Calculations on Ge3Sn (P-4m2) with MACE-MPA-0 (machine-learned potential) yield an elastic constant C44 of 33.54 GPa, a Poisson's ratio (Voigt–Reuss–Hill average) of 0.306, an empirically estimated Vickers hardness of 3.838 GPa, an isotropic aggregate V_P of 4.117 km s⁻¹, a transverse sound velocity v_t of the polycrystalline aggregate of 2.177 km s⁻¹ and a Debye temperature Θ_D from the average sound velocity of 244.4 K.
With MACE-MPA-0 (machine-learned potential), we obtain for tetragonal Co-Hf-V compound Co2HfV2 (I4/mmm) an elastic constant C44 of 46.32 GPa, a Poisson's ratio (Voigt–Reuss–Hill average) of 0.385, an isotropic aggregate V_P of 4.538 km s⁻¹, a transverse sound velocity v_t of the polycrystalline aggregate of 1.963 km s⁻¹ and a Debye temperature Θ_D from the average sound velocity of 271.6 K.
With PET-OMat-S (machine-learned potential), we obtain for CdSnN2 (P-4m2) an elastic constant C44 of 69.10 GPa, a Poisson's ratio (Voigt–Reuss–Hill average) of 0.309, an isotropic aggregate V_P of 5.254 km s⁻¹, a transverse sound velocity v_t of the polycrystalline aggregate of 2.760 km s⁻¹ and a Debye temperature Θ_D from the average sound velocity of 364.2 K.
With DFT (PBEsol), we obtain for cubic GeSi (Fm-3m) an elastic constant C44 of 13.20 GPa, a Poisson's ratio (Voigt–Reuss–Hill average) of 0.358, an isotropic aggregate V_P of 5.211 km s⁻¹, a transverse sound velocity v_t of the polycrystalline aggregate of 2.449 km s⁻¹ and a Debye temperature Θ_D from the average sound velocity of 316.9 K.
Calculations on tetragonal FeCoB2 (iron cobalt boride) (I-4m2) with SevenNet-l3i5 (machine-learned potential) yield an elastic constant C44 of 108.9 GPa.
Calculations on trigonal WTaS4 (tungsten tantalum sulfide) (P-3m1) with rVV10 yield an elastic constant C44 of 9.53 GPa.
With PET-OMat-S+D3(BJ) (machine-learned potential), we obtain for trigonal MgCd2SeTe2 (P3m1) an elastic constant C44 of 10.54 GPa, a Poisson's ratio (Voigt–Reuss–Hill average) of 0.364, an isotropic aggregate V_P of 3.396 km s⁻¹, a transverse sound velocity v_t of the polycrystalline aggregate of 1.571 km s⁻¹ and a Debye temperature Θ_D from the average sound velocity of 166.1 K.
With PET-OMat-S+D3(BJ) (machine-learned potential), we obtain for Ga2PAs (P3m1) an elastic constant C44 of 34.97 GPa, a Poisson's ratio (Voigt–Reuss–Hill average) of 0.253, an empirically estimated Vickers hardness of 6.496 GPa, an isotropic aggregate V_P of 5.247 km s⁻¹, a transverse sound velocity v_t of the polycrystalline aggregate of 3.016 km s⁻¹ and a Debye temperature Θ_D from the average sound velocity of 358.4 K.
Calculations on GaAlN2 (P3m1) with MACE-MPA-0+D3(BJ) (machine-learned potential) yield an elastic constant C44 of 91.75 GPa, a Poisson's ratio (Voigt–Reuss–Hill average) of 0.251, an empirically estimated Vickers hardness of 16.13 GPa, an isotropic aggregate V_P of 8.241 km s⁻¹, a transverse sound velocity v_t of the polycrystalline aggregate of 4.754 km s⁻¹ and a Debye temperature Θ_D from the average sound velocity of 707.6 K.
With DFT (PBE), we obtain for cubic Fe-Mn compound FeMn3 (Pm-3m) (remark: doubtful) an elastic constant C44 of 197.2 GPa, a Poisson's ratio (Voigt–Reuss–Hill average) of 0.281, an isotropic aggregate V_P of 7.438 km s⁻¹, a transverse sound velocity v_t of the polycrystalline aggregate of 4.107 km s⁻¹ and a Debye temperature Θ_D from the average sound velocity of 620.5 K.
As measured, TiO2 (P42/mnm) has a C44 of 123.8 GPa (single crystal, 300 K) and a Poisson's ratio of 0.278 (rutile, single crystal, 298 K, Hill average from single-crystal constants, ultrasonic pulse). Calculations on rutile TiO2 (P42/mnm) with MACE-MPA-0 (machine-learned potential) yield an elastic constant C44 of 108.9 GPa and a Poisson's ratio (Voigt–Reuss–Hill average) of 0.278.
With MACE-MPA-0 (machine-learned potential), we obtain for rhombohedral InScC3N6 (R3c) an elastic constant C44 of 25.04 GPa, a Poisson's ratio (Voigt–Reuss–Hill average) of 0.334, an isotropic aggregate V_P of 6.183 km s⁻¹, a transverse sound velocity v_t of the polycrystalline aggregate of 3.087 km s⁻¹ and a Debye temperature Θ_D from the average sound velocity of 425.6 K.